Simulation summary

AlB3N4 [P-4m2], -1.5% biaxial strain in the (100) plane
functional: PBEsol
volume: 6.7 Å³ per atom

half-Heusler YPtSb
functional: PET-OMAD-S (machine-learned potential)
volume: 23.2 Å³ per atom
expt.: volume 23.05 Å³/atom (diffraction)

Al3Pt [Pm-3n]
functional: PBEsol
volume: 15.1 Å³ per atom

LiH [Fm-3m]
functional: r²SCAN+D3(BJ)
volume: 7.8 Å³ per atom
expt.: volume 8.16 Å³/atom (diffraction)

Hf2Al [I4/mcm]
functional: SevenNet-l3i5 (machine-learned potential)
volume: 20.4 Å³ per atom

NaNbN2 [R-3m]
functional: LDA
volume: 11.5 Å³ per atom

cubic TiC, -1.6% biaxial strain in the (001) plane
functional: PET-OMat-S (machine-learned potential)
volume: 10.0 Å³ per atom
expt.: unstrained TiC (Fm-3m): volume 10.13 Å³/atom (diffraction)

β-Li3N, -1.5% uniaxial strain along [1-100]
functional: PBEsol
volume: 8.4 Å³ per atom
expt.: unstrained Li3N (P6/mmm): volume 11.36 Å³/atom (diffraction)

ordered Si0.5Ge0.25Sn0.25 [P-4m2], -1% biaxial strain in the (001) plane
functional: PBEsol
volume: 23.7 Å³ per atom

alpha-LaC2, at 8 GPa
functional: PBE
volume: 15.8 Å³ per atom
expt.: LaC2 (I4/mmm) at ambient pressure: volume 16.95 Å³/atom (diffraction)

GaBP2 [P-4m2], +2% biaxial strain in the (001) plane
functional: AM05
volume: 15.9 Å³ per atom

B1 NbC, +1.6% biaxial strain in the (001) plane
functional: PET-OMat-S (machine-learned potential)
volume: 11.7 Å³ per atom
expt.: unstrained NbC (Fm-3m): volume 11.16 Å³/atom (diffraction)

IrO2 [P42/mnm], at 1.5 GPa
functional: PET-OMAD-S (machine-learned potential)
volume: 10.5 Å³ per atom
expt.: IrO2 (P42/mnm) at ambient pressure: volume 10.68 Å³/atom (diffraction)

TiWAl6 [Cmmm]
functional: PW91
volume: 15.4 Å³ per atom

AlCu [P3m1]
functional: r2SCAN
volume: 13.5 Å³ per atom
expt.: AlCu (C2/m): volume 14.03 Å³/atom (diffraction)

delafossite CuAlO2 [R-3m]
functional: PBEsol
volume: 9.9 Å³ per atom
expt.: volume 10.04 Å³/atom (diffraction)